Calculated properties

rhombohedral Ga₃BP₄ (R3m, rhombohedral), at p = 20 GPa by GGA-PBEsol -> volume per atom 15 Å^3/atom
orthorhombic Sn₂GeSiO₈ (Cmm2, orthorhombic) by GGA-PBEsol -> volume per atom 10 Å^3/atom
half-Heusler ZrNiGe (F-43m) by GGA-PBEsol -> volume per atom 16 Å^3/atom
Ag2Rh5 (I4/mmm), +1% uniaxial strain along [001] by GGA-PBEsol -> volume per atom 14 Å^3/atom
BeCdGeSO3 (P1) by GGA-PBEsol -> volume per atom 14 Å^3/atom
tetragonal ScNbSi (P4/nmm, tetragonal) by MACE-MPA-0 (machine-learned potential) -> volume per atom 18 Å^3/atom
orthorhombic Ta₅Mo (Cmmm, orthorhombic) by AM05 -> volume per atom 17 Å^3/atom
rhombohedral InGaY₂N₄ (R3m, rhombohedral) by DFT-LDA -> volume per atom 15 Å^3/atom
tetragonal La₂Zn₂AsSbO₂ (P4mm, tetragonal), +0.8% biaxial strain parallel to (001) by GGA-PBEsol -> volume per atom 20 Å^3/atom
anti-NiAs-type niobium nitride by SCAN -> volume per atom 11 Å^3/atom [experimental value: volume = 10.55 Å³/atom (diffraction)]
monoclinic Pd₃AgAuSn (Pm, monoclinic) by HSE -> volume per atom 17 Å^3/atom
cubic NbRuAs (F-43m, cubic) by optB88-vdW -> volume per atom 18 Å^3/atom
tetragonal WAu₆Sn (P4/mmm, tetragonal) by GGA-PBEsol -> volume per atom 18 Å^3/atom
trigonal MoSeTe (P-3m1, trigonal) by rVV10 -> volume per atom 24 Å^3/atom
orthorhombic ordered Be₂Zr₀.₅Ti₀.₅ (Immm, orthorhombic) by SOGGA -> volume per atom 12 Å^3/atom
tetragonal bismuth oxyselenide (I4/mmm, tetragonal) by MS2 -> volume per atom 18 Å^3/atom [experimental value: volume = 18.49 Å³/atom (diffraction)]
tetragonal lithium gallium telluride (I4/mcm, tetragonal) by r²SCAN -> volume per atom 27 Å^3/atom
stannite-type copper cadmium tin selenide, uniaxial strain ∥ [001]: +3% by HSE -> volume per atom 25 Å^3/atom [experimental value: unstrained Cu2CdSnSe4 (I-42m): volume = 24.26 Å³/atom (diffraction)]
monoclinic CuYO₂ (C2/m, monoclinic) by r²SCAN -> volume per atom 15 Å^3/atom
Rb4Sr4AsPBi2 (I4mm) by r²SCAN -> volume per atom 43 Å^3/atom
orthorhombic Ba₂Zn₄AlGaPb₂ (Amm2, orthorhombic) by GGA-PBEsol -> volume per atom 24 Å^3/atom
Na2Pd3O4 (Immm), +2% uniaxial strain along [001] by r2SCAN+D3(BJ) -> volume per atom 12 Å^3/atom
monoclinic InSbS₃ (C2/m, monoclinic) by rVV10 -> volume per atom 25 Å^3/atom
cubic chromium monogermanide (P2₁3, cubic) by MS-PBEl -> volume per atom 14 Å^3/atom
tetragonal RhCu (P4mm, tetragonal) by vdW-DF -> volume per atom 14 Å^3/atom
Ta3Li2 (I4/mmm) by PET-OMat-S (machine-learned potential) -> volume per atom 18 Å^3/atom
tetragonal MgScHf₂N (P4/mmm, tetragonal) by GGA-PBEsol -> volume per atom 17 Å^3/atom
La2OS2 (Ibam) by r²SCAN -> volume per atom 23 Å^3/atom
Ba2SrCaO8 (Immm) by WC -> volume per atom 15 Å^3/atom
tetragonal LiZn₂AlO₄ (I-42m, tetragonal) by AM05 -> volume per atom 11 Å^3/atom
monoclinic W₃MoS₇O (Pm, monoclinic) by rVV10 -> volume per atom 18 Å^3/atom
hexagonal TiAuIn (P6₃/mmc, hexagonal) by TM -> volume per atom 18 Å^3/atom